Computed values

AlB2-type hafnium diboride | PET-MAD (a learned potential that was trained on r2SCAN), at its own relaxed structure and not DFT's | formation energy per atom -1.08 eV/atom; vs lab value: formation enthalpy -1.16 eV/atom (298 K)
half-Heusler hafnium nickel tin [F-43m] | optB88-vdW | formation energy per atom -0.64 eV/atom
alpha-ThSi2-type lanthanum disilicide | PBE+D3 | formation energy per atom -0.73 eV/atom; vs lab value: formation enthalpy -44.4 kcal/mol, or -0.642 eV/atom (298 K)
tetragonal Th3Si2 [P4/mbm] | revPBE | formation energy per atom -0.65 eV/atom; vs lab value: formation enthalpy -279.6 kJ/mol (298 K)
Mg3(BO3)2 [Pnnm] | revPBE+D3 | formation energy per atom -2.64 eV/atom
cubic Au2HfAl [Fm-3m] | B3LYP | formation energy per atom -0.52 eV/atom
trigonal cesium antimony chloride [P321] | HSEsol | formation energy per atom -1.52 eV/atom
hexagonal Y5Si3 [P63/mcm] | PET-OMATPES (a learned potential that was trained on r2SCAN), at its own relaxed structure and not DFT's | formation energy per atom -0.79 eV/atom
orthorhombic LaAl [Cmcm] | PET-OMATPES (a learned potential that was trained on r2SCAN), at its own relaxed structure and not DFT's | formation energy per atom -0.45 eV/atom
tetragonal NaInTe2 [I4/mcm] | r2SCAN0 | formation energy per atom -0.83 eV/atom
tetrahedrite Cu12Sb4S13 | PBE | formation energy per atom -0.23 eV/atom; vs lab value: formation enthalpy -929.8 kJ/mol (powder, 298 K, EMF with a Cu+ solid electrolyte)
tetragonal RhGa3 [P42/mnm] | optB86b-vdW | formation energy per atom -0.40 eV/atom; vs lab value: formation enthalpy -179.6 kJ/mol (powder, high-temperature direct synthesis calorimetry)
zinc blende gallium(III) nitride | SCAN | formation energy per atom -0.59 eV/atom; vs lab value: GaN (P63mc): formation enthalpy -37.7 kcal/mol (standard heat of formation extracted from N2 equilibrium pressure curve, equilibrium N2 pressure)
Ir3Ge7-type molybdenum antimonide | r2SCAN+rVV10 | formation energy per atom -0.02 eV/atom
cubic potassium niobium oxide | PBE0 | formation energy per atom -2.60 eV/atom; vs lab value: KNbO3 (orthorhombic perovskite, Amm2): formation enthalpy -1336 kJ/mol (powder, 298 K, oxide melt solution calorimetry with thermochemical cycle)
rhodochrosite (MnCO3) [R-3c] | LAK | formation energy per atom -1.83 eV/atom; vs lab value: formation enthalpy -894 kJ/mol (trigonal, 298 K)
Ni2TiAl [Fm-3m] | PBE | formation energy per atom -0.62 eV/atom
fayalite (ferrous orthosilicate) | vdW-DF3-opt2 | formation energy per atom -1.79 eV/atom; vs lab value: formation enthalpy -1479.9 kJ/mol (fayalite, 298 K)
beta-manganese(II) sulfide | SCAN | formation energy per atom -1.05 eV/atom; vs lab value: formation enthalpy -47.6 kcal/mol, or -1.03 eV/atom (β, sphalerite, 298 K)
C15 ZrZn2 [Fd-3m] | r2SCANh | formation energy per atom -0.38 eV/atom; vs lab value: formation enthalpy -148 kJ/mol, or -0.512 eV/atom (298 K)
tetragonal ThOSe (thorium oxyselenide) [P4/nmm] | optB88-vdW | formation energy per atom -3.13 eV/atom
Cd3As2 [I41/acd] | SCAN | formation energy per atom -0.13 eV/atom; vs lab value: formation enthalpy -56.01 kJ/mol, or -0.1161 eV/atom (emf of a molten-salt cell)
AgTe [Pnma] | revPBE+D3 | formation energy per atom 0.00 eV/atom
monoclinic BaSm2Ti4O12 [Pm] | PBE+D3 | formation energy per atom -3.26 eV/atom
orthorhombic In4Te3 (tetraindium tritelluride) [Pnnm] | vdW-DF3-opt2 | formation energy per atom -0.27 eV/atom; vs lab value: formation enthalpy -235.5 kJ/mol (powder, 298.15 K, bomb calorimetry of the reaction with Te to InTe)
SrO2 [I4/mmm] | MACE-MPA-0 (a learned potential that was trained on PBE), at its own relaxed structure and not DFT's | formation energy per atom -1.82 eV/atom; vs lab value: formation enthalpy -641.42 kJ/mol (298 K)
vacancy-ordered double perovskite cesium tin(IV) bromide | r2SCAN+D4 | formation energy per atom -1.45 eV/atom
Lu5Si3 [P63/mcm] | PET-OMATPES (a learned potential that was trained on r2SCAN), at its own relaxed structure and not DFT's | formation energy per atom -0.77 eV/atom
CsCl-type YMg | PBE+D3 | formation energy per atom -0.11 eV/atom; vs lab value: formation enthalpy -25.2 kJ/mol (powder)
cubic LiIn [Fd-3m] | r2SCAN0 | formation energy per atom -0.42 eV/atom
arcanite (potassium sulphate) | rVV10 | formation energy per atom -1.97 eV/atom; vs lab value: formation enthalpy -1434 kJ/mol (298 K)
corundum-type vanadium(III) oxide | r2SCAN+rVV10 | formation energy per atom -2.70 eV/atom; vs lab value: formation enthalpy -1218.8 kJ/mol (hexagonal, 298 K)